{"compound": "W2MoO9", "space_group": "Cmmm", "system": "+2.4% [010] uniaxial strain", "method": "DFT (PBEsol)", "cell parameter a [angstrom]": 7.371, "cell parameter along the b axis [angstrom]": 13.10, "c-axis lattice parameter [angstrom]": 3.798, "calculated density [g/cc]": 5.500, "mean distance to the closest neighbouring atom [angstrom]": 1.907, "shortest W–X distance (X in the first shell) [angstrom]": 1.899}
{"compound": "HfSnO4", "space_group": "Cmmm", "method": "WC", "min. optical phonon freq. at Γ (imag. as negative) [1/cm]": 100.1}
{"compound": "MoSi2C3", "space_group": "P3m1", "method": "DFT (PBE)", "average DOS within approximately ±0.2 eV of the Fermi level [states/eV per atom]": 0.245, "direction-averaged Drude plasma frequency [eV]": 2.441, "ωp (basal plane) [eV]": 2.853, "c-axis Drude plasma frequency [eV]": 1.265, "⟨ρλ⟩ (orientational average) [10⁻¹⁶ Ω m²]": 29.24, "in-plane ρλ product [10⁻¹⁶ Ω m²]": 21.31}
{"compound": "Ti2SnSiO8", "space_group": "Pmmm", "method": "vdW-DF-C09", "effective mass of electrons [m_0]": 0.76}
{"compound": "ZnBi", "space_group": "Pbca", "system": "(001) biaxial strain, ε = +1.6%", "method": "DFT-LDA", "theoretical band gap [eV]": 0.00}
{"compound": "Pb4SeTe3", "space_group": "R-3m", "system": "(0001) biaxial strain, ε = +1.2%", "method": "DFT-LDA", "cell parameter a [angstrom]": 4.512, "c-axis lattice parameter [angstrom]": 43.04, "calculated density [g/cc]": 8.474, "mean distance to the closest neighbouring atom [angstrom]": 3.145, "shortest Te–X distance (X in the first shell) [angstrom]": 3.195, "maximum distance from Te to its first-shell neighbors [angstrom]": 3.201}
{"compound": "Hg11Ga4P4Cl16", "space_group": "C2/m", "system": "uniaxially strained by +2% along [001], zero transverse strain", "method": "r2SCAN+D4", "remark": "doubtful", "mh* (harmonic average over directions) [m_0]": 2.274}
{"compound": "MoSiC2", "space_group": "P6_3mc", "method": "PET-OMat-S (machine-learned potential)", "modulus of rigidity (Hill average) [GPa]": 74.58, "Young's modulus E in the Hill approximation [GPa]": 198.9, "C11 [GPa]": 299.6, "C12 [GPa]": 162.8, "C13 [GPa]": 114.1, "C33 [GPa]": 415.1}
{"compound": "zinc-blende GaP", "method": "DFT (PBE)", "remark": "without LO-TO splitting", "ω_max(Γ) [1/cm]": 344, "observed": "highest zone-centre phonon 364.2 cm⁻¹ (far-infrared ellipsometry)"}
{"compound": "Hf3SSe5", "space_group": "R3", "method": "HSE06@PBE", "theoretical band gap [eV]": 1.36}
{"compound": "TlInP2", "space_group": "R3m", "system": "(11-20) biaxial strain, ε = +2%", "method": "MACE-MPA-0+D3(BJ) (machine-learned potential)", "average volume per atom [A^3/atom]": 27.0}
{"compound": "CaMnGeO5", "space_group": "C2/c", "method": "r2SCAN meta-GGA", "magnetization M [μB/atom]": 0.38}
{"compound": "NaInF4", "space_group": "R-3m", "method": "PBEsol+D3(BJ)", "theoretical min. direct gap [eV]": 4.451}
{"compound": "SrCaTi2O6", "space_group": "I-42m", "system": "-3.6% biaxial strain in the (001) plane, other dimensions held", "method": "DFT (PBEsol)", "mh* (harmonic average over directions) [m_0]": 0.832, "strain-induced change in total energy [meV/atom]": 40.28, "average in-plane stress (tensile positive) [GPa]": -17.06}
{"compound": "TaS2", "system": "two-dimensional structure, biaxial in-plane strain ε = +1.6%", "method": "DFT (PBE)", "average DOS within approximately ±0.2 eV of the Fermi level [states/eV per atom]": 0.557, "strain-induced change in total energy [meV/atom]": 6.018, "avg. in-plane σ2D (tension > 0) [N/m]": 1.729}
{"compound": "CoNiGeO4", "space_group": "C2/m", "method": "PBE+U", "average volume per atom [A^3/atom]": 10.6}
{"compound": "cubic perovskite CsCaF3", "space_group": "Pm-3m", "method": "DFT (PBEsol)", "average volume per atom [A^3/atom]": 18.1}
{"compound": "NiCoB2", "space_group": "Pmn21", "method": "WC", "average DOS within approximately ±0.2 eV of the Fermi level [states/eV per atom]": 0.469}
{"compound": "CaAgAs", "space_group": "P6_3/mmc", "method": "r2SCAN meta-GGA", "remark": "doubtful: the gap is so narrow that the bands may be crossed or inverted", "theoretical min. direct gap [eV]": 0.133}
{"compound": "NiV2O6", "system": "two-dimensional structure, biaxial in-plane strain ε = +0.5%", "method": "DFT (PBEsol)", "remark": "doubtful", "effective mass of electrons [m_0]": 3.33}
{"compound": "Eu2Rh9B6", "space_group": "P6/mmm", "method": "PBE+U", "formation energy [eV/atom]": -0.52}
{"compound": "rock-salt ScN", "method": "DFT (PBE)", "remark": "without LO-TO splitting", "ω_max(Γ) [1/cm]": 292, "observed": "ScN (Fm-3m): highest zone-centre phonon 340.7 cm⁻¹ (film, spectroscopic ellipsometry)"}
{"compound": "Pb4S2SeTe", "space_group": "Cmmm", "system": "+2% [010] uniaxial strain", "method": "DFT (PBEsol)", "strain-induced change in total energy [meV/atom]": 4.316, "σ_uniaxial (tensile > 0) [GPa]": 2.378}
{"compound": "Nb2CSi", "space_group": "R-3m", "method": "optB86b-vdW", "average DOS within approximately ±0.2 eV of the Fermi level [states/eV per atom]": 0.682, "average band velocity magnitude at EF [10⁵ m/s]": 4.655}